Computed values

Task: estimate the GGA-PBEsol result for rock-salt InP (space group Fm-3m, no. 225) (-1.5% (001) biaxial strain, out-of-plane dimension fixed).
Answer: N(E) within ~0.2 eV of E_F 0.503 states/eV per atom, average v_F 7.661 10⁵ m/s, energy difference ΔE with respect to the unstrained lattice 6.433 meV per atom and mean biaxial stress (tension positive) -3.424 GPa

Q: What does BEEF-vdW give for Co4Cu (space group R-3m, no. 166)?
A: The N(E) within ~0.2 eV of E_F is 0.906 states/eV per atom, the electron spin polarization in an energy window around E_F is -67.45 % and the maximum local spin moment is 1.619 μB.

Q: What does MS0 give for HfTa2VC3 (space group R3m, no. 160)?
A: The N(E) within ~0.2 eV of E_F is 0.615 states/eV per atom.

Q: What does GGA-PBEsol give for SrMg2Cu2 (space group I4/mmm)?
A: The N(E) within ~0.2 eV of E_F is 0.552 states/eV per atom, the Hill-averaged shear modulus G_H is 19.67 GPa, the Young's modulus E in the Hill approximation is 51.80 GPa, the elastic stiffness coefficient c11 is 63.96 GPa, the elastic stiffness coefficient c12 is 38.54 GPa and the elastic stiffness coefficient c13 is 36.21 GPa.

Q: What does GGA-PBEsol give for VGe2 (space group P6_222, no. 180)?
A: The N(E) within ~0.2 eV of E_F is 0.641 states/eV per atom and the energy relative to the MoSi2-type phase is -42.00 meV per atom.

Task: estimate the r²SCAN-L result for Ni2Ge (space group P-62m, no. 189).
Answer: N(E) within ~0.2 eV of E_F 0.333 states/eV per atom

Q: What does SCAN+rVV10 give for ScTe (space group P63/mmc) (+1.5% biaxial strain in the (10-10) plane, other dimensions held)?
A: The N(E) within ~0.2 eV of E_F is 0.608 states/eV per atom, the energy difference ΔE with respect to the unstrained lattice is 4.320 meV per atom and the mean biaxial stress (tension positive) is 2.239 GPa.

Task: estimate the GGA-PBEsol result for U2NiHgSn2 (space group P-6m2, no. 187).
Answer: N(E) within ~0.2 eV of E_F 1.513 states/eV per atom, electron spin polarization in an energy window around E_F 34.02 % and maximum local spin moment 1.819 μB

Task: estimate the MGGAC result for Ba2CoAuN (space group P4/mmm, no. 123) (+1% (001) biaxial strain, out-of-plane dimension fixed).
Answer: N(E) within ~0.2 eV of E_F 0.461 states/eV per atom

Q: What does r²SCAN give for V5Se4 (space group I4/m, no. 87) (under 12 GPa pressure)?
A: The N(E) within ~0.2 eV of E_F is 0.603 states/eV per atom.

Task: estimate the HSE result for Cr4Zn2CAs (space group P-3m1).
Answer: N(E) within ~0.2 eV of E_F 0.340 states/eV per atom, electron spin polarization in an energy window around E_F -23.66 % and maximum local spin moment 3.896 μB

Q: What does r²SCAN+SOC give for Heusler TaCo2Al ((110) in-plane biaxial strain of -2%)?
A: The N(E) within ~0.2 eV of E_F is 0.205 states/eV per atom, the maximum local spin moment is 1.132 μB and the maximum absolute site-resolved orbital moment m_orb is 0.045 μB.
When unstrained TaCo2Al (Fm-3m) is measured, the ordered moment is 0.75 μB (for Co).

Task: estimate the GGA-PBEsol result for LaCo (space group P6_3/mmc, no. 194).
Answer: N(E) within ~0.2 eV of E_F 0.692 states/eV per atom, average v_F 3.724 10⁵ m/s, electron spin polarization in an energy window around E_F 1.96 %, maximum local spin moment 0.689 μB, magnetocrystalline anisotropy energy (positive for an easy axis) -0.260 meV per atom and MAE per unit volume (positive for easy-axis anisotropy) -1.937 MJ/m³

Task: estimate the r²SCAN result for Ni2Mo2AgCu3 (space group P4mm, no. 99) (lattice fixed to that of Ti2Mo2AgCu3).
Answer: N(E) within ~0.2 eV of E_F 0.949 states/eV per atom

Q: What does GGA-PBEsol give for ScFeCo (space group Imma, no. 74)?
A: The N(E) within ~0.2 eV of E_F is 1.060 states/eV per atom, the electron spin polarization in an energy window around E_F is -10.55 % and the maximum local spin moment is 1.778 μB.

Task: estimate the r²SCAN-L result for Y2Sc2O (space group P4/mmm, no. 123) (under 8 GPa pressure).
Answer: N(E) within ~0.2 eV of E_F 1.020 states/eV per atom

Task: estimate the SCAN result for W3Pt (space group Pm-3n) (on the lattice of V3Pt) (remark: doubtful).
Answer: N(E) within ~0.2 eV of E_F 0.733 states/eV per atom

Task: estimate the TASK result for SrVF6 (space group Fm-3m, no. 225).
Answer: N(E) within ~0.2 eV of E_F 1.019 states/eV per atom, electron spin polarization in an energy window around E_F 100 % and maximum local spin moment 1.089 μB

Task: estimate the rMS-RPBEl result for Mn2Co3Ge (space group P-3m1).
Answer: N(E) within ~0.2 eV of E_F 0.355 states/eV per atom, electron spin polarization in an energy window around E_F 97.41 % and maximum local spin moment 3.079 μB

Q: What does HSE give for β-Co?
A: The N(E) within ~0.2 eV of E_F is 0.434 states/eV per atom, the electron spin polarization in an energy window around E_F is -53.88 % and the maximum local spin moment is 1.974 μB.
Experiment gives Co (cubic close-packed (fcc), nanocrystalline, Fm-3m) an ordered moment of 1.8 μB (film, 21.6 nm, for Co, 300 K, SQUID magnetometry).

Q: What does r²SCAN give for WMo2Ni2 (space group I4mm, no. 107)?
A: The N(E) within ~0.2 eV of E_F is 0.324 states/eV per atom.

Task: estimate the GGA-PBEsol result for MoCu8 (space group I4/mmm, no. 139).
Answer: N(E) within ~0.2 eV of E_F 0.502 states/eV per atom

Q: What does r²SCAN give for Fe2Ni7 (space group P-62m, no. 189) ((10-10) in-plane biaxial strain of -2.4%)?
A: The N(E) within ~0.2 eV of E_F is 0.767 states/eV per atom, the electron spin polarization in an energy window around E_F is -64.08 %, the maximum local spin moment is 2.930 μB, the energy difference ΔE with respect to the unstrained lattice is 16.55 meV per atom and the mean biaxial stress (tension positive) is -10.36 GPa.

Q: What does GGA-PBEsol give for Fe2CoCuB4 (space group Imm2) (-2.4% uniaxial strain along [100], other dimensions held)?
A: The N(E) within ~0.2 eV of E_F is 0.525 states/eV per atom, the electron spin polarization in an energy window around E_F is -37.89 %, the maximum local spin moment is 0.814 μB, the energy difference ΔE with respect to the unstrained lattice is 6.050 meV per atom and the uniaxial stress σ (positive in tension) is -10.16 GPa.

Task: estimate the OFR2 result for CaMg2Ge2 (space group I4/mmm, no. 139) (lattice fixed to that of BaMg2Ge2).
Answer: N(E) within ~0.2 eV of E_F 0.287 states/eV per atom

Task: estimate the OFR2 result for KDyO2 (space group R-3m) (remark: doubtful: the average over energy may be far from the value at the Fermi level itself, and can even change the other way).
Answer: N(E) within ~0.2 eV of E_F 1.046 states/eV per atom

Task: estimate the AM05 result for CsCl-type TiIr (under 8 GPa pressure).
Answer: N(E) within ~0.2 eV of E_F 1.659 states/eV per atom

Task: estimate the LDA result for Ni2In (space group P-3m1, no. 164).
Answer: N(E) within ~0.2 eV of E_F 0.674 states/eV per atom

Q: What does r²SCAN give for ZrFeRu4 (space group F-43m, no. 216)?
A: The N(E) within ~0.2 eV of E_F is 1.018 states/eV per atom, the electron spin polarization in an energy window around E_F is -2.95 % and the maximum local spin moment is 3.418 μB.

Task: estimate the GGA-PBEsol result for FeCoNi2 (space group I4/mmm, no. 139) ((001) in-plane biaxial strain of -1.2%).
Answer: N(E) within ~0.2 eV of E_F 0.622 states/eV per atom, average v_F 3.630 10⁵ m/s, electron spin polarization in an energy window around E_F -50.20 %, maximum local spin moment 2.672 μB, energy difference ΔE with respect to the unstrained lattice 3.787 meV per atom and mean biaxial stress (tension positive) -4.643 GPa

Task: estimate the AM05 result for TiMnCo4 (space group F-43m, no. 216) ((001) in-plane biaxial strain of -1.5%).
Answer: N(E) within ~0.2 eV of E_F 1.206 states/eV per atom, electron spin polarization in an energy window around E_F -35.32 % and maximum local spin moment 3.132 μB

Q: What does r²SCAN give for AuAg2Sn2 (space group Pmma)?
A: The N(E) within ~0.2 eV of E_F is 0.316 states/eV per atom.